First-principles data

cubic TiFe2Si (Fm-3m) by SCAN => cell volume per atom 11 Å³/atom
tetragonal Cs2RbTlCl4 (I4/mmm), [001] axis strained uniaxially by -1% by PET-OMAD-S (machine-learned potential) => cell volume per atom 37 Å³/atom
9R perovskite barium metasilicate, [1-100] axis strained uniaxially by -1.5% by AM05 => cell volume per atom 12 Å³/atom
orthorhombic NbMo2 (Cmme) by PET-OMat-S (machine-learned potential) => cell volume per atom 17 Å³/atom
rhombohedral CsRbHCl (R3m), biaxially strained by +1.6% in the (0001) plane by HSE06 => cell volume per atom 36 Å³/atom
D019 WCo3 (P63/mmc), +1.5% biaxial strain in the (10-10) plane by PBEsol => cell volume per atom 11 Å³/atom; vs experiment: unstrained WCo3 (P63/mmc): volume 11.69 Å³/atom (diffraction)
tetragonal Pt2AgCu (P4mm) by PBEsol => cell volume per atom 14 Å³/atom
TaWNb8 (P-1) by MACE-MPA-0 (machine-learned potential) => cell volume per atom 18 Å³/atom
rhombohedral BiGaSb2S6 (R3m) by LDA => cell volume per atom 22 Å³/atom
Ba2O (P4/nmm) by PBEsol => cell volume per atom 39 Å³/atom
NiAgAl2 (R3m) by HSE06 => cell volume per atom 15 Å³/atom
Y4SeS3Te2 (C2) by PBEsol => cell volume per atom 30 Å³/atom
tetragonal FrNa2AsS4 (I-42m) by SCAN => cell volume per atom 29 Å³/atom
rhombohedral Ta2CoAl3 (R-3m), [11-20] axis strained uniaxially by +1% by SevenNet-l3i5 (machine-learned potential) => cell volume per atom 15 Å³/atom
tetragonal MgAu2SnTe4 (I-4) by SevenNet-l3i5 (machine-learned potential) => cell volume per atom 34 Å³/atom
tetragonal CaNb2Pt2 (I4/mmm) by MS-B86bl => cell volume per atom 21 Å³/atom
rhombohedral Mg2Ga2O5 (R3m) by MACE-MPA-0+D3(BJ) (machine-learned potential) => cell volume per atom 11 Å³/atom
AgAl (Pmma) by vdW-DF3-opt1 => cell volume per atom 16 Å³/atom; vs experiment: AgAl (R-3m): volume 17.18 Å³/atom (diffraction)
Y3AsS2 (P-3m1) by PBEsol => cell volume per atom 21 Å³/atom
orthorhombic ordered Mg0.5Hg0.5S (Pmc21) by LDA => cell volume per atom 23 Å³/atom
Rh2PtIn (I4/mmm) by SG4 => cell volume per atom 15 Å³/atom
tetragonal CrCuAl (P4/nmm) by HSE06 => cell volume per atom 12 Å³/atom
rhombohedral NaMg4Sb3 (R-3m) by PBEsol => cell volume per atom 28 Å³/atom
rhombohedral ScBiSbInO6 (R3) by r²SCAN => cell volume per atom 15 Å³/atom